Computed values

At the r²SCAN level, monoclinic stannous sulfide [P2₁/m] (+3% biaxial strain in the (010) plane, other dimensions held) shows a calculated smallest direct gap of 1.379 eV. As measured, unstrained SnS (α, orthorhombic) has a smallest direct gap of 1.3 eV.
According to evGW0@r²SCAN, monoclinic C1 F1 Sr1 [C2/m] (-1.5% biaxial strain in the (001) plane) has a calculated smallest direct gap of 6.893 eV.
According to PBEsol0, monoclinic Br1 C3 F3 N2 S3 [P2₁/m] has a calculated smallest direct gap of 3.170 eV.
According to PBEsol0, monoclinic Ga1 La2 O6 Sc1 [C2/m] (on the lattice of La2ScAlO6) has a calculated smallest direct gap of 6.474 eV.
At the HSE06+D3(BJ) level, triclinic Br4 C6 F8 N2 O6 [P-1] shows a calculated smallest direct gap of 4.894 eV.
According to HSE, hexagonal Br2 I1 In1 [P6₃/mmc] (on the lattice of TlBr2I) has a calculated smallest direct gap of 2.467 eV, an elastic constant C11 of 7.98 GPa, an elastic constant C12 of 5.66 GPa, an elastic constant C13 of 8.90 GPa, an elastic constant C33 of 20.56 GPa and an elastic constant C44 of 0.20 GPa.
According to GW (G₀W₀@HSE06), stannite Cu₂HgSnS₄ (at 6 GPa) has a calculated smallest direct gap of 0.554 eV and a median energy of the optical transitions of 4.547 eV. Measurements on Cu2HgSnS4 (I-42m) at ambient pressure find a band gap of 0.9 eV (powder, diffuse reflectance).
At the DD-r²SCANH level, cubic Be3 Hg1 S4 [P-43m] shows a calculated smallest direct gap of 3.699 eV.
At the QSGW level, rhombohedral ScCuO₂ (+1.5% biaxial strain in the (0001) plane) shows a calculated smallest direct gap of 4.881 eV. In the lab, unstrained ScCuO2 (3-layer polytype, R-3m) shows an optical gap of 3.88 eV (powder, UV-vis absorption spectra).
At the HSE level, stannite-type Cu₂HgSiTe₄ (at 1 GPa) shows a calculated smallest direct gap of 0.919 eV.
At the DD-r²SCANH level, triclinic C₂₂H₂₄S₂ [P-1] (at 2 GPa) shows a calculated smallest direct gap of 4.425 eV.
According to B3PW91, triclinic Bi1 O4 P4 Sb3 [P1] has a calculated smallest direct gap of 1.477 eV.